When AgZn8Ga5 [I-4] is calculated with r2SCAN meta-GGA, the unscreened plasma energy of free electrons is 4.42 eV, the least unscreened plasma energy over polarisations is 4.31 eV, the lowest plasmon is 12.82 eV, the plasmonic quality −ε1/ε2 at 633 nm is 0.84, the sunlight absorbed by an opaque piece is 23 % and the daylight through a 10 nm film is 11 %.
When the Ti-Cu-Al compound TiCuAl<sub>2</sub> [P4/mmm, #123] is calculated with r2SCAN meta-GGA, the elastic constant (C11) is 214 GPa, the elastic constant (C12) is 85.3 GPa, the elastic constant (C13) is 87.6 GPa, the elastic constant (C33) is 197 GPa, the elastic constant (C44) is 107 GPa and the elastic constant (C66) is 96.2 GPa.
When CaSnAs (calcium tin arsenide) [P4/nmm, #129] is calculated with r2SCAN+rVV10, the states at Fermi level with spin-orbit coupling is 0.24 per eV per atom.
We ran r2SCAN meta-GGA on Zr<sub>4</sub>TaC<sub>4</sub> (zirconium tantalum carbide) [I4/m, #87] and found that its electrons per atom (filled shells, Zr 4d) is 2.8, its electrons per atom (filled shells, Ta 5d) is 3.7, its band centre from the Fermi level (filled shells, Ta 5d) is -2.83 eV, its electrons per atom (filled shells, C 2p) is 3.3 and its band centre from the Fermi level (filled shells, C 2p) is -3.19 eV.
We ran r2SCAN+rVV10 on Sr6Bi2SbN [P21/c] and found that its volume is 35.1 Å³/atom.
We ran r2SCAN meta-GGA on the Ba-Ag-Ga compound Ba<sub>2</sub>Ag<sub>15</sub>Ga<sub>2</sub> [R-3m, #166] and found that its field gradient Vzz (Ba) is 2.99 ×10²¹ V/m², its field gradient's asymmetry (Ba) is 0.00, its quadrupole coupling size (Ba) is 17.1 MHz, its highest NQR line (Ba) is 8.54 MHz, its field gradient Vzz (Ga) is -11.0 ×10²¹ V/m² and its field gradient's asymmetry (Ga) is 0.00.
We ran r2SCAN+U on MnFeF<sub>5</sub> (manganese iron fluoride) [C2/c, #15] and found that its elastic constant (C44) is 15.9 GPa, its elastic constant (C55) is 61.1 GPa, its elastic constant (C66) is 14.7 GPa, its elastic constant (C15) is 56.3 GPa, its elastic constant (C25) is -21.6 GPa and its elastic constant (C35) is -15.7 GPa.
When CoTi(PO<sub>4</sub>)<sub>2</sub> [P-1, #2] is calculated with r2SCAN+U, the field gradient Vzz (Co) is 9.34 ×10²¹ V/m², the field gradient's asymmetry (Co) is 0.36, the quadrupole coupling size (Co) is 94.9 MHz, the highest NQR line (Co) is 20.1 MHz, the field gradient Vzz (Ti) is 5.57 ×10²¹ V/m² and the field gradient's asymmetry (Ti) is 0.74.
We ran r2SCAN meta-GGA on Fr<sub>2</sub>NaGdF<sub>6</sub> (francium sodium gadolinium fluoride) [Fm-3m, #225] and found that its site moments (Gd) is 6.84 μB.
We ran r2SCAN meta-GGA on Hf2RhPt [Cmcm] and found that its states at Fermi level with spin-orbit coupling is 0.42 per eV per atom and its cohesive energy with spin-orbit coupling is 6.68 eV/atom.
We ran r2SCAN meta-GGA on Ag8BSe6 [Pmn21] and found that its electrons per atom (filled shells, Ag 4d) is 9.8, its band centre from the Fermi level (filled shells, Ag 4d) is -3.72 eV, its electrons per atom (filled shells, B 2p) is 2.3, its electrons per atom (filled shells, Se 4p) is 4.7 and its band centre from the Fermi level (filled shells, Se 4p) is -2.97 eV.
When MgHfN<sub>2</sub> (magnesium hafnium nitride) [Pnma, #62] is calculated with r2SCAN meta-GGA, the bulk over shear modulus is 2.04, the longitudinal sound speed is 6.11 km/s, the transverse sound speed is 3.33 km/s, the mean sound speed is 3.71 km/s, the Debye temperature is 470 K and the minimum lattice thermal conductivity is 1.3 W/(m K).
When Ca2In8Bi [P4/mmm] is calculated with r2SCAN meta-GGA, the field gradient Vzz (Ca) is 0.50 ×10²¹ V/m², the field gradient's asymmetry (Ca) is 0.00, the quadrupole coupling size (Ca) is 0.496 MHz, the highest NQR line (Ca) is 0.106 MHz, the field gradient Vzz (Bi) is 34.6 ×10²¹ V/m² and the field gradient's asymmetry (Bi) is 0.00.
We ran r2SCAN meta-GGA on the Nb-Au-Ga compound NbAuGa [P2<sub>1</sub>/m, #11] and found that its elastic constant (C44) is 57.7 GPa, its elastic constant (C55) is 50.7 GPa, its elastic constant (C66) is 76.8 GPa, its elastic constant (C15) is -0.8 GPa, its elastic constant (C25) is 7.5 GPa and its elastic constant (C35) is -14.2 GPa.
When Na<sub>2</sub>Li<sub>2</sub>OsO<sub>6</sub> (sodium lithium osmium oxide) [P-31m, #162] is calculated with r2SCAN meta-GGA, the cohesive energy with spin-orbit coupling is 4.35 eV/atom.
When the Cu-Au-Ga compound Cu<sub>7</sub>Au<sub>3</sub>Ga<sub>4</sub> [C2/m, #12] is calculated with r2SCAN meta-GGA, the energy of formation is -0.07 eV/atom.
Experiment gives GdVO4 (I41/amd) a volume of 13.86 Å³/atom (293 K, diffraction). When scheelite-type GdVO<sub>4</sub> is calculated with r2SCAN meta-GGA, the volume is 12.2 Å³/atom.
When B1 CeN is calculated with r2SCAN meta-GGA, the bulk over shear modulus is 1.54, the longitudinal sound speed is 5.41 km/s, the transverse sound speed is 3.19 km/s, the mean sound speed is 3.54 km/s, the Debye temperature is 415 K and the minimum lattice thermal conductivity is 1.0 W/(m K).
When Ce<sub>2</sub>NpN<sub>4</sub> (cerium neptunium nitride) [Pbam, #55] is calculated with r2SCAN meta-GGA, the energy of formation is -1.63 eV/atom.
When C<sub>7</sub>H<sub>14</sub>Cl<sub>2</sub>N<sub>4</sub>O<sub>2</sub>Zn [P-1, #2] is calculated with r2SCAN+rVV10, the bulk modulus is 12 GPa.
When Ti<sub>2</sub>TaZnC (titanium tantalum zinc carbide) [P4/mmm, #123] is calculated with r2SCAN meta-GGA, the unscreened plasma energy of free electrons is 3.15 eV, the least unscreened plasma energy over polarisations is 3.00 eV, the lowest plasmon is 10.14 eV, the sunlight absorbed by an opaque piece is 48 %, the daylight through a 10 nm film is 17 % and the width of hyperbolic range is 0.00 eV.
We ran r2SCAN meta-GGA on tetragonal Al2Au2Pr [P4/nmm] and found that its energy of formation is -0.82 eV/atom.
We ran r2SCAN shifted to the HSE06 gap on AgGeNbO<sub>5</sub> [C2/c, #15] and found that its onset of direct absorption at 1 per μm is 3.67 eV, its theoretical onset above band gap is 0.39 eV, its onset of direct absorption at 10 per μm is 4.01 eV, its direct absorption at 589 nm is 0.00 per μm and its efficiency of an ideal solar cell 0.5 μm thick by direct absorption is 0.9 %.
When C3H6S4 [P21/c] is calculated with r2SCAN+rVV10 shifted to the HSE06 gap, the refractive index at 589 nm (at 5° from a) is 1.96, the refractive index at 589 nm (nearly perpendicular to the ab plane) is 2.01 and the refractive index at 589 nm (along b) is 2.09.
When SrPaCl6 [R-3] is calculated with r2SCAN+rVV10, the magnetisation is 0.048 T.
When Mn5VO12 [C2/m] is calculated with r2SCAN+U+rVV10, the Curie Weiss temperature is 146 K.
When Na<sub>2</sub>RhF<sub>5</sub> (sodium rhodium fluoride) [Cmcm, #63] is calculated with r2SCAN meta-GGA, the electron density of states mass is 5.7 m_e, the effective density of conduction states at 300 K is 3.4e+20 per cm³, the distance to the next conduction band is 0.00 eV, the hole mass is 7.6 m_e, the hole density of states mass is 18 m_e and the effective density of valence states at 300 K is 1.9e+21 per cm³.
We ran r2SCAN meta-GGA on Y2Pd4AlSi3 [P-4m2] and found that its energy of formation is -0.96 eV/atom.
We ran r2SCAN meta-GGA on La2ScHfAs4 [P2/m] and found that its absorption of a small sphere in water (400 to 700 nm) is 11 μm²/μm³ and its absorption of a small sphere in water (700 to 1350 nm) is 4.8 μm²/μm³.
When HfTiO4 [I41/a] is calculated with r2SCAN meta-GGA, the electrons per atom (filled shells, Hf 5d) is 1.6, the band centre from the valence band top (filled shells, Hf 5d) is -3.53 eV, the electrons per atom (filled shells, Ti 3d) is 2.0, the band centre from the valence band top (filled shells, Ti 3d) is -3.07 eV, the electrons per atom (filled shells, O 2p) is 4.9 and the band centre from the valence band top (filled shells, O 2p) is -2.46 eV.
When the Ti-Ta-Co compound Ti<sub>2</sub>TaCo<sub>3</sub> [P4/mmm, #123] is calculated with r2SCAN meta-GGA, the magnetisation is 0.53 T and the spin polarisation at Fermi level is 70 %.
When Cu<sub>2</sub>ZnAsS<sub>4</sub> [I-42m, #121] is calculated with r2SCAN meta-GGA, the states at the Fermi level is 0.38 per eV per atom.